GGA-PBEsol gives Y4GeAsSe2 [P2/m] a density ρ of 5.775 g/cm3, a mean nearest-neighbor separation of 2.848 Å, a unit-cell parameter a of 7.043 Å, a b of 4.065 Å, a length of lattice vector c of 7.044 Å and a ∠(a, c) of the conventional cell of 109.5 °.

GGA-PBEsol gives SrHfN2O8 [P-3] a cell volume per atom of 11 Å³ per atom.

GLLB-SC predicts that Cs2NaCoC6N6 [Fm-3m] (+2.4% biaxial strain parallel to (001)) (remark: doubtful) has an orientationally averaged effective hole mass (harmonic average) of 5.848 m_e.

HSE06@PBE predicts that CdZnSSe [R3m] has a theoretical lowest direct band-gap energy E_dir of 2.128 eV. Measurements on Cd0.5Zn0.5S0.5Se0.5 (wurtzite, P63mc) find a band gap of 2.45 eV (film, 300 K, optical transmission).

rMS-RPBEl predicts that C2H4Se2 [Pna21] has a CBM effective mass of 2.35 m_e.

r²SCAN predicts that V2WSiGe5 [P1] (under uniaxial strain of -3.6% in the [010] direction, other dimensions fixed) has a density of states within about 0.2 eV of the Fermi energy of 0.458 states/eV per atom and a uniaxial stress (+ tensile, − compressive) of -13.00 GPa.

r²SCAN+D3(BJ) predicts that Al2SeS [P-6m2] (remark: without LO-TO splitting) has a highest Γ-point phonon frequency of 488 1/cm.

r²SCAN gives Ni2Au3CuSn6 [P-31m] (P-31m-ordered, unlike-pair fraction 67%) a cell volume per atom of 20 Å³ per atom.

PET-OMat-S (machine-learned potential) predicts that Mo2IrCo5 [Amm2] has a lowest zone-center optical phonon frequency (negative if imaginary) of 113.7 1/cm.

r²SCAN predicts that Ta2Si [I4/mcm] (-0.8% uniaxial strain along [100]) has a cell volume per atom of 16 Å³ per atom.

LDA predicts that VAu4 [I4/m] (spins 120° spiral) has a magnetic moment per atom of 0.0 μ_B/atom. As measured, VAu4 (Ni4Mo type, I4/m) has a saturation moment per atom of 0.184 μB.

SG4 predicts that WGa8 [I4/mmm] has an E_form of 0.1 eV/atom.

TASK predicts that Al5As4Sb [Imm2] (+2.4% biaxial strain parallel to (001)) has a theoretical lowest direct band-gap energy E_dir of 1.874 eV.

r²SCAN gives Mg2Hg2ZnTe5 [I-4m2] (+2% biaxial strain in the (001) plane) a cell volume per atom of 34 Å³ per atom.

MACE-MPA-0 (machine-learned potential) gives BaSr2ZnSb2O [I4mm] an E_form of -1.2 eV/atom.

r²SCAN0 gives Cu3ScAl2Se6 [C2] a theoretical lowest direct band-gap energy E_dir of 3.420 eV.